Computed values

We ran optB86b-vdW on zinc-blende GaSb (F-43m) (+1% biaxial strain in the (001) plane) and found that its elastic strain energy is 1.292 meV/atom and its mean in-plane normal stress in the tension-positive convention is 0.729 GPa.
We ran hybrid DFT (HSE06) on LaNi2P2 (I4/mmm) (at 7.5 GPa) and found that its theoretical bandgap is 0.00 eV. Measurements on LaNi2P2 (I4/mmm) at ambient pressure find a band gap of 0 eV (metallic, no gap).
When Cu2Cd2Ca3As4 (P-3m1) is calculated with DFT-PBEsol, the volume is 21.0 Å³/atom.
When AlCu2Sr2 (Immm) is calculated with DFT-PBEsol, the bulk modulus B_0 is 35 GPa.
When VNb2HfN4 (P3m1) is calculated with DFT (LDA), the volume is 10.1 Å³/atom.
We ran DFT-PBEsol on AlNiCo2 (P4/mmm) (under 3 GPa pressure) and found that its theoretical bandgap is 0.00 eV.
We ran optB86b-vdW on AlB2-type zirconium boride (shear strain of +4.5% between the [0001] and [1-100] directions) and found that its DOS near E_F (about ±0.2 eV) is 0.108 states/eV per atom, its elastic strain energy is 16.41 meV/atom and its σ_shear is 11.46 GPa.
We ran DFT (r2SCAN) on In4NAs2Bi (R3m) (on the lattice of In4NAs2Sb) (remark: without LO-TO splitting) and found that its highest Γ-point phonon frequency is 523 cm⁻¹.
We ran DFT (r2SCAN) on Ga3AlAsSb3 (Pmm2) (-2.4% biaxial strain in the (100) plane) and found that its elastic strain energy is 12.87 meV/atom and its mean in-plane normal stress in the tension-positive convention is -3.216 GPa.
We ran HISS on Sn2Mn2SrBaSb2 (Amm2) and found that its theoretical bandgap is 0.00 eV.
We ran DD-RSH-CAM on ZnN6 (C2) (+1% uniaxial strain along [100]) and found that its theoretical direct gap E_g,dir is 7.018 eV.
When Ca2CuGa (Fm-3m) is calculated with PET-OMat-S (machine-learned potential), the ΔE_f is -0.21 eV/atom.
When Pb3SnSSe3 (R3m) is calculated with hybrid DFT (HSE06) (remark: doubtful), the hole effective mass m_h* harmonically averaged over directions is 0.096 m_0.
When InMnP (P4/nmm) (on the lattice of MgMnP) is calculated with SOGGA, the DOS near E_F (about ±0.2 eV) is 0.920 states/eV per atom, the spin polarization ratio near the Fermi energy is -50.04 % and the max. atomic spin moment m_s is 0.566 Bohr magnetons.
When ZrPtPdZn (Imm2) (on the lattice of ZrPtNiZn) is calculated with HSEsol, the theoretical bandgap is 0.00 eV.
We ran DD-RSH-CAM on In2CdSiAs3P (Cm) and found that its theoretical bandgap is 1.15 eV.